{"formula": "ordered Al0.25Ga0.75N", "sg": "P3m1, no. 156", "xc": "DFT-PBE", "atomic volume [Å^3/atom]": 11.8}
{"formula": "Cs3BiSbBr9", "sg": "P3m1, no. 156", "case": "-2.4% uniaxial deformation along [1-100]", "xc": "PET-OMAD-S (machine-learned potential)", "atomic volume [Å^3/atom]": 37.0}
{"formula": "La4MnFe3Si4", "sg": "P-4m2, no. 115", "case": "+3% biaxial strain parallel to (110)", "xc": "MACE-MPA-0 (machine-learned potential)", "atomic volume [Å^3/atom]": 20.8}
{"formula": "LiIn", "sg": "Pm-3m, no. 221", "xc": "revPBE+D3(BJ)", "atomic volume [Å^3/atom]": 18.0, "measured": "LiIn (Fd-3m): volume = 19.53 Å³/atom (diffraction)"}
{"formula": "GeSi3", "sg": "Fmm2", "xc": "DFT-PBE", "atomic volume [Å^3/atom]": 22.4}
{"formula": "ordered Cd0.5Mg0.5Ga2O4", "sg": "F-43m, no. 216", "case": "-1% biaxial strain parallel to (001)", "xc": "SevenNet-0 (machine-learned potential)", "atomic volume [Å^3/atom]": 11.3}
{"formula": "NbMo2C3", "sg": "P-62m, no. 189", "case": "under 10 GPa", "xc": "PET-OMat-S (machine-learned potential)", "atomic volume [Å^3/atom]": 10.5}
{"formula": "PbSnHfTiO6", "sg": "F-43m", "xc": "MACE-MPA-0 (machine-learned potential)", "atomic volume [Å^3/atom]": 13.3}